Calculated properties

| formula | symmetry | system | expt. | method | remark | result |
|---|---|---|---|---|---|---|
| Zr8Co2IrPt | P422 | 1/1 superlattice | - | PET-OMat-S (machine-learned potential) | - | arithmetic mean of the Voigt and Reuss shear moduli 21.32 GPa; Hill Young's modulus EH 60.46 GPa; ν_VRH 0.418; longitudinal sound speed in the polycrystalline material 4.160 km/s; polycrystalline transverse sound velocity 1.561 km/s; Debye temperature derived from elastic moduli 195.8 K |
| CeSnO4 | R-3m | 1/1 superlattice | - | r²SCAN | - | arithmetic mean of the Voigt and Reuss shear moduli 63.51 GPa; Hill Young's modulus EH 172.5 GPa; ν_VRH 0.358; longitudinal sound speed in the polycrystalline material 6.264 km/s; polycrystalline transverse sound velocity 2.944 km/s; Debye temperature derived from elastic moduli 428.6 K |
| Hf4GaSn | P4/mcc | 1/1 superlattice | - | PET-MAD-S 1.6 (machine-learned potential) | - | arithmetic mean of the Voigt and Reuss shear moduli 58.45 GPa; Hill Young's modulus EH 148.2 GPa; ν_VRH 0.268; longitudinal sound speed in the polycrystalline material 3.930 km/s; polycrystalline transverse sound velocity 2.213 km/s; Debye temperature derived from elastic moduli 266.0 K |
| InBiTeSe | R-3m | 2/2 superlattice | - | r²SCAN | - | arithmetic mean of the Voigt and Reuss shear moduli 21.61 GPa; Hill Young's modulus EH 53.74 GPa; c11 71.27 GPa; c12 20.48 GPa; c13 24.95 GPa; c33 40.42 GPa |
| ordered MgSi0.5Ge0.5O3 | C2/m | 1/1 superlattice | - | rigid-ion Morse (force field) | - | arithmetic mean of the Voigt and Reuss shear moduli 72.03 GPa; Hill Young's modulus EH 193.3 GPa; frequency of the highest optical mode at Γ in the computed cell 877.2 cm⁻¹; ν_VRH 0.342; longitudinal sound speed in the polycrystalline material 8.155 km/s; polycrystalline transverse sound velocity 4.000 km/s |
| Ti2Ni3 | I4/mmm | - | - | EAM (force field) | doubtful: it relaxed to a cell whose proportions differ from the given one's by over 8% | arithmetic mean of the Voigt and Reuss shear moduli 40.34 GPa; Hill Young's modulus EH 109.5 GPa; c11 141.3 GPa; c12 126.8 GPa; c13 118.6 GPa; c33 145.1 GPa |
| TiGaRuIr | P3m1 | 3 + 3 superlattice | - | SevenNet-l3i5 (machine-learned potential) | - | arithmetic mean of the Voigt and Reuss shear moduli 27.08 GPa; Hill Young's modulus EH 78.22 GPa; ν_VRH 0.444; longitudinal sound speed in the polycrystalline material 4.785 km/s; polycrystalline transverse sound velocity 1.516 km/s; Debye temperature derived from elastic moduli 210.9 K |
| ordered CaZn0.5Cd0.5P | P2/m | 2/2 superlattice | - | PET-OMat-S (machine-learned potential) | - | arithmetic mean of the Voigt and Reuss shear moduli 25.40 GPa; Hill Young's modulus EH 65.48 GPa; ν_VRH 0.289; longitudinal sound speed in the polycrystalline material 4.736 km/s; polycrystalline transverse sound velocity 2.579 km/s; Debye temperature derived from elastic moduli 300.4 K |
| CsRbCaMgSb2 | Pmm2 | 1/1 superlattice | - | r²SCAN | - | arithmetic mean of the Voigt and Reuss shear moduli 10.56 GPa; Hill Young's modulus EH 26.91 GPa; ν_VRH 0.274; longitudinal sound speed in the polycrystalline material 3.013 km/s; polycrystalline transverse sound velocity 1.682 km/s; Debye temperature derived from elastic moduli 164.4 K |
| W2CoNi | I4/mmm | - | - | SevenNet-l3i5 (machine-learned potential) | - | arithmetic mean of the Voigt and Reuss shear moduli 64.49 GPa; Hill Young's modulus EH 178.1 GPa; c11 322.2 GPa; c12 308.2 GPa; c13 174.0 GPa; c33 319.4 GPa |
| TiNiIn | P6_3/mmc | - | - | MACE-MPA-0 (machine-learned potential) | - | arithmetic mean of the Voigt and Reuss shear moduli 40.04 GPa; Hill Young's modulus EH 108.6 GPa; c11 220.3 GPa; c12 149.6 GPa; c13 68.60 GPa; c33 164.9 GPa |
| Hg5ZnSeSTe4 | P3m1 | 1/1 superlattice | - | Stillinger-Weber (force field) | - | arithmetic mean of the Voigt and Reuss shear moduli 17.16 GPa; Hill Young's modulus EH 46.11 GPa; c11 73.31 GPa; c12 37.81 GPa; c13 35.49 GPa; c33 78.79 GPa |
| ordered Sn3Te0.5Se0.5 | Pmmm | 1/1 superlattice | - | SevenNet-0 (machine-learned potential) | - | arithmetic mean of the Voigt and Reuss shear moduli 18.43 GPa; Hill Young's modulus EH 47.77 GPa; ν_VRH 0.296; longitudinal sound speed in the polycrystalline material 3.148 km/s; polycrystalline transverse sound velocity 1.696 km/s; Debye temperature derived from elastic moduli 181.9 K |
| Sc6BC | P2/m | 1/1 superlattice | - | PET-OMat-S (machine-learned potential) | - | arithmetic mean of the Voigt and Reuss shear moduli 22.37 GPa; Hill Young's modulus EH 59.60 GPa; ν_VRH 0.332; longitudinal sound speed in the polycrystalline material 5.478 km/s; polycrystalline transverse sound velocity 2.746 km/s; Debye temperature derived from elastic moduli 335.2 K |
| V2Rh | C2/m | - | - | PET-OMAD-S (machine-learned potential) | - | arithmetic mean of the Voigt and Reuss shear moduli 71.84 GPa; Hill Young's modulus EH 194.0 GPa; ν_VRH 0.350; longitudinal sound speed in the polycrystalline material 6.006 km/s; polycrystalline transverse sound velocity 2.883 km/s; Debye temperature derived from elastic moduli 409.2 K |
| MgO | - | - | shear modulus 128 GPa (recommended reference value G0, fully dense), Young's modulus 320 GPa (cubic), C11 297.08 GPa (single crystal, 298 K), C12 93 GPa (periclase, single crystal, 298 K, adiabatic), C44 155.8 GPa (293 K), Poisson's ratio 0.18 (295 K, Voigt-Reuss-Hill average of measured elastic constants) | PET-OMat-S (machine-learned potential) | - | arithmetic mean of the Voigt and Reuss shear moduli 116.5 GPa; Hill Young's modulus EH 278.7 GPa; c11 271.5 GPa; c12 93.16 GPa; c44 139.4 GPa; ν_VRH 0.196 |